formula  space group  system  method  remark  result  expt.
monoclinic BiIn$_5$S$_9$  Cm  -  rev-vdW-DF2  -  formation energy from the elements -0.6 eV/atom  -
monoclinic ordered Ta$_{0.2}$Nb$_{0.8}$Ru  P2/m  -  DFT (PBEsol)  -  cell volume per atom 15 Å^3/atom  -
monoclinic Ti$_2$P$_2$O$_9$  P2$_1$/c  uniaxially strained by +1.6% along [010], zero transverse strain  DFT (PBEsol)  -  computed minimum direct band gap 3.059 eV  -
trigonal ScGaCu$_2$O$_4$  P$\bar{3}$m1  -  DFT (PBEsol)  without LO-TO splitting  maximum zone-center phonon frequency (no LO-TO splitting) 744 1/cm  -
tetragonal Zn$_3$FeHf$_4$  P4/mmm  non-spin-polarized  DFT (r2SCAN)  -  cell volume per atom 17 Å^3/atom  -
monoclinic ordered SnSe$_{1.25}$S$_{0.75}$  Pm  -  vdW-DF2  -  formation energy from the elements -0.3 eV/atom  -
monoclinic Ba$_2$GeO$_2$S$_2$  P2$_1$/m  -  DSH  -  computed minimum direct band gap 4.936 eV  -
Li2SrGeS3Se  Cm  -  PET-OMat-S (machine-learned potential)  -  frequency of the lowest Γ-point optical mode (negative values denote imaginary frequencies) 87.44 1/cm  -
L12 ZrPt3  Pm-3m  -  OFR2  doubtful  Fermi velocity averaged over the Fermi surface 3.727 10⁵ m/s  -
ZrCoGe2  P4/nmm  -  MACE-MPA-0 (machine-learned potential)  -  bulk elastic modulus 132 GPa  -
Nb$_2$PdTe$_6$  -  sheet  r²SCAN+rVV10  -  electron work function 4.9 eV  -
tetragonal ordered Hf$_{0.75}$Zr$_{0.25}$O$_2$  P$\bar{4}$m2  (110) biaxial strain, ε = -2%  DFT (PBEsol)  -  cell parameter a 3.540 Å; c lattice constant 10.08 Å; mass per unit volume 9.927 g/cc; avg. NN distance r$_{NN}$ 2.063 Å; min. Zr–1NN distance 2.071 Å; longest Zr–neighbour distance in the first coordination sphere 2.071 Å  -
monoclinic ReMnB$_8$  P2/m  -  DFT (PBEsol)  without LO-TO splitting  maximum zone-center phonon frequency (no LO-TO splitting) 972 1/cm  -
Zr2Ta3Cr  R-3m  +2.4% uniaxial strain along [1-100]  hybrid DFT (HSE06)  -  density of states within about 0.2 eV of the Fermi energy 0.724 states/eV per atom  -
orthorhombic Ni$_4$AuRuSi$_6$  Pmm2  -  DFT (PBEsol)  -  density of states within about 0.4 eV of the Fermi energy 0.296 states/eV per atom; Hill shear modulus 79.91 GPa; VRH Young's modulus 209.3 GPa; Poisson's ratio (Hill) 0.310; v$_L$ (polycrystal) 6.081 km/s; transverse wave speed c$_T$ in a polycrystalline solid 3.193 km/s  -
alpha-germanium selenide  Pnma  -  DD-RSH-CAM  -  computed minimum direct band gap 1.311 eV  smallest direct gap 1.15 eV (single crystal, room-temperature absorption)
hexagonal AlRuZr$_4$C$_2$  P$\bar{6}$m2  at p = 8 GPa  DFT (LDA)  -  density of states within about 0.2 eV of the Fermi energy 0.606 states/eV per atom  -
Mo6MnFeAl4C4  Cm  +0.8% uniaxial strain along [010]  MACE-MPA-0 (machine-learned potential)  -  cell volume per atom 13 Å^3/atom  -
orthorhombic Zn$_2$OCl$_2$  Fddd  uniaxial [001] strain of +1.5%  DFT (LDA)  -  harmonic average of the effective mass of holes over crystal directions 1.450 mₑ  -
tetragonal Al$_3$Co$_2$Mn  I4/mmm  -  PET-OMat-S (machine-learned potential)  -  C$_{44}$ 128.3 GPa; Poisson's ratio (Hill) 0.261; v$_L$ (polycrystal) 6.949 km/s; transverse wave speed c$_T$ in a polycrystalline solid 3.954 km/s; Θ$_D$ (elastic) 572.1 K  -
tetragonal ordered InAs$_{0.875}$Sb$_{0.125}$  P$\bar{4}$m2  -  SevenNet-0 (machine-learned potential)  -  frequency of the lowest Γ-point optical mode (negative values denote imaginary frequencies) 44.97 1/cm  -
Zr3Ti3Sn2Ge  P-62m  -  hybrid DFT (HSE06)  -  formation energy from the elements -0.7 eV/atom  -
orthorhombic CuCoRuTa  Pmmm  -  AM05  -  formation energy from the elements -0.1 eV/atom  -
KCd2F5  Immm  -  PET-MAD-S 1.6 (machine-learned potential)  without LO-TO splitting  maximum zone-center phonon frequency (no LO-TO splitting) 475 1/cm  -
orthorhombic barium metaniobate  Pmma  (010) biaxial strain, ε = -1.6%  DFT (r2SCAN)  doubtful: the result may have an error that comes from the set-up or the analysis  electron effective mass 0.64 mₑ  -
orthorhombic CuV$_2$  Fmmm  (001) biaxial strain, ε = +2.4%  SG4  -  cell volume per atom 13 Å^3/atom  -
monoclinic RnF$_3$  P2$_1$/c  at the lattice parameters of XeF$_3$  r²SCAN+D3(BJ)  doubtful  harmonic average of the effective mass of holes over crystal directions 4.643 mₑ  -
NaHCl2  Pnnm  +1.5% uniaxial strain along [010]  evGW0@r²SCAN  -  computed minimum direct band gap 8.912 eV  -
triclinic PbAg$_2$CaSSe$_3$  P1  -  DFT (PBEsol)  -  cell parameter a 5.916 Å; b 6.086 Å; c lattice constant 6.406 Å; mass per unit volume 6.228 g/cc; avg. NN distance r$_{NN}$ 2.584 Å; min. Se–1NN distance 2.545 Å  -
hexagonal ScGa$_2$B$_3$N$_6$  P$\bar{6}$2m  -  SOGGA  doubtful  orientationally averaged electronic relative permittivity ε$_r$,∞ 4.951; static refractive index n(0) averaged over directions 2.225  -
cubic VTiO$_3$  Pm$\bar{3}$m  -  PET-OMat-S (machine-learned potential)  not the ground state  frequency of the lowest Γ-point optical mode (negative values denote imaginary frequencies) -240.6 1/cm  -
monoclinic Ga$_2$In$_2$S$_5$Se  C2  -  PET-OMat-S+D3(BJ) (machine-learned potential)  without LO-TO splitting  maximum zone-center phonon frequency (no LO-TO splitting) 344 1/cm  -